With PBE+D3(BJ), we obtain for a nanosheet of In₂SbI (No. 186) (N = 3 layers) a cleavage energy of 0.25 J/m^2.
In experiments on GaS (hexagonal layered, P63/mmc), the optical gap is 3.02 eV (few layers, film, 2 layers, UV-visible absorption spectroscopy). With r²SCAN, we obtain for a nanosheet of beta-GaS (N = 4 layers) a theoretical VBM–CBM gap of 2.11 eV.
Calculations on a (010) slab of ordered Hf₀.₅Ti₀.₅O₂ (No. 11) (7.3 Å thin film) with GGA-PBEsol (remark: doubtful: it includes the strain energy of another functional's geometry) yield a surface energy γ of 0.68 J/m^2.
Calculations on a nanosheet of 3R graphite (C) (N = 2 layers) with rev-vdW-DF2 yield a mean nearest-neighbour (NN) spacing of 1.423 angstrom, a vertical distance between the top and bottom atoms of 3.341 angstrom and an average layer spacing d_avg of 3.340 angstrom.
Calculations on the (10-10) surface of Ni2Ge3 (P-3m1) (3.5 Å film) with WC (remark: doubtful: it includes the strain energy of another functional's geometry) yield a surface energy γ of 1.49 J/m^2.
In the lab, undoped Cr2S3 (R-3) shows a band gap of 0.98 eV (powder, UV-Vis absorption). Calculations on the neutral point defect Va_{Cr} (site 2 of 3) in Cr₂S₃ (No. 148) (30 atoms per supercell) with PBE0 (remark: doubtful: the moment doesn't fit the electron count, so bands are partly filled on this k-mesh) yield a theoretical widest DOS gap near the Fermi level E_F of 0.700 eV, a theoretical energy gap between occupied and unoccupied states of 0.000 eV, a total magnetic moment per cell of 0.502 μB and a largest local magnetic moment (spin contribution) of 2.893 μB.
With GGA-PBEsol, we obtain for a (110) slab of chalcopyrite LiInSe₂ (No. 122) (4.2 Å thin film) an ionization energy of 5.99 eV.
Calculations on a (11-20) slab of MoSiC₂ (No. 160) (6.2 Å thin film) with PET-OMat-S (machine-learned potential) yield a surface energy γ of 1.88 J/m^2.
Calculations on the point defect Cu_{Pd} in delafossite PdCoO₂ (Cu doping level: 25%) with GGA-PBE yield a mean density of states in a window of roughly ±0.4 eV centred on E_F of 0.310 states/eV per atom.
Calculations on NbCrGe (No. 189) with GGA-PBEsol yield a V/N of 14.3 Å3/atom.
Calculations on I substituting for S in NbWSSe3 (P3m1) (1 in 4) with PBE+D3(BJ) yield an a of 3.330 angstrom, a c-axis length of 12.61 angstrom, an average nearest-neighbor distance at the 3-coordinate dopant site of 2.755 angstrom and a volume change per atom of 1.741 %.
Calculations on Hf₆ZrN₇ (No. 12) with SevenNet-l3i5 (machine-learned potential) yield a VRH shear modulus G of 119.6 GPa, a Hill Young's modulus E_H of 311.0 GPa and a Voigt-Reuss-Hill Poisson ratio ν_VRH of 0.300.
As measured, Gd2O2Se (P-3m1) has a volume of 17.81 Å³/atom (diffraction). With MACE-MPA-0+D3(BJ) (machine-learned potential), we obtain for Gd₂O₂Se (No. 164) a V/N of 17.7 Å3/atom.
With GGA-PBE, we obtain for a (11-20) slab of WN (~7 Å thick, outermost W replaced by Ta) a mean nearest-neighbour (NN) spacing of 2.142 angstrom, a vertical distance between the top and bottom atoms of 5.645 angstrom and a d_NN between a substituted site and the rest of the film of 2.102 angstrom.
With r²SCAN+rVV10, we obtain for the point defect Ge_{Sb} in a sheet of ordered BiSbSe₀.₅Te₂.₅ (sublattice concentration 1/4) a vacuum work function of 5.31 eV.
Calculations on the neutral point defect Sᵢ in ordered HgS₀.₅Se₀.₅ (No. 156) (36 atoms per supercell) with HSE06 yield a theoretical widest DOS gap near the Fermi level E_F of 0.334 eV and a theoretical energy gap between occupied and unoccupied states of 0.334 eV.
Calculations on TiSnSe₄ (No. 74) with GGA-PBE yield a lowest optical phonon frequency at Γ (imaginary shown as negative) of 23.68 cm-1.
Calculations on BiTaN₂S (No. 187) with AM05 (remark: doubtful: it includes the strain energy of another functional's geometry) yield an E_form of -0.33 eV atom⁻¹.
With r²SCAN, we obtain for P substituting for O in geikielite (MgTiO3) (R-3) (16.7% P) a total magnetic moment per cell of 1 μB and a largest local magnetic moment (spin contribution) of 0.375 μB.
With MACE-MPA-0 (machine-learned potential), we obtain for ordered In₀.₅Ga₀.₅Bi (No. 156) a VRH shear modulus G of 11.58 GPa, a Hill Young's modulus E_H of 31.20 GPa, a c11 of 48.46 GPa, a c12 of 27.38 GPa, a c13 of 23.59 GPa and a c33 of 60.73 GPa.
With BLYP, we obtain for a (100) slab of ordered NaCl₀.₆Br₀.₄ (No. 12) (4.5 Å thin film) an E_vac − E_CBM of 1.04 eV.
With optB88-vdW, we obtain for Al₃V₃C₄O₄ (No. 6) a mean density of states in a window of roughly ±0.4 eV centred on E_F of 0.304 states/eV per atom, a near-E_F spin polarization of 58.76 % and a largest local magnetic moment (spin contribution) of 1.203 μB.
Calculations on a (111) slab of Fe₃Ni (~8 Å thick) with GGA-PBE yield a magnetic moment per atom of 2.10 μB/atom.
When the (110) surface of Ta (Im-3m) is measured, the work function is 4.8 eV (single crystal, (110) face, linear temperature fit extrapolated to 0 K, thermionic emission). Calculations on a (110) slab of Ta (No. 229) (9.3 Å thin film) with GGA-PBEsol yield a vacuum work function of 4.88 eV.
With optB88-vdW, we obtain for ordered PtS₀.₅SeTe₀.₅ (No. 6) (remark: doubtful: it relaxed to a cell whose proportions differ from the given one's by over 8%) an E_form of -0.37 eV atom⁻¹.
Calculations on ordered ZnZr₀.₅Ti₀.₅O₃ (No. 12) with GGA-PBE yield a V/N of 12.8 Å3/atom.
With GGA-PBE, we obtain for a (010) slab of ordered In₀.₅Al₀.₅N (No. 26) (17.4 Å thin film) an E_vac − E_CBM of 4.18 eV.
With GGA-PBE, we obtain for V substituting for Nb in TaNbRu5Co (Immm) (1 in 4) an a of 5.447 angstrom, a lattice parameter b of 5.454 angstrom, a c-axis length of 7.677 angstrom, an average nearest-neighbor distance at the 12-coordinate dopant site of 2.668 angstrom and a volume change per atom of -0.857 %.
With GGA-PBEsol, we obtain for Mg₂FeNiF₈ (No. 71) a V/N of 11.2 Å3/atom.
With PET-OMat-S (machine-learned potential), we obtain for a (11-20) slab of ordered Mg₀.₅Zn₀.₅O (No. 187) (7.0 Å thin film) a surface energy γ of 1.05 J/m^2.
With LDA, we obtain for a nanosheet of GaSBr (No. 59) (1-layer-thick film) an ionization energy of 6.56 eV.
Calculations on a nanosheet of ZrSSe with SCAN yield a theoretical widest DOS gap near the Fermi level E_F of 1.123 eV and a theoretical energy gap between occupied and unoccupied states of 1.123 eV.